Benchmark for LuFe2Ge2 (I4/mmm)

### Band gap
| source | value | notes |
|---|---|---|
| expt. | 0 eV | metallic, no gap |
| r2SCAN | 0.00 eV | calculated |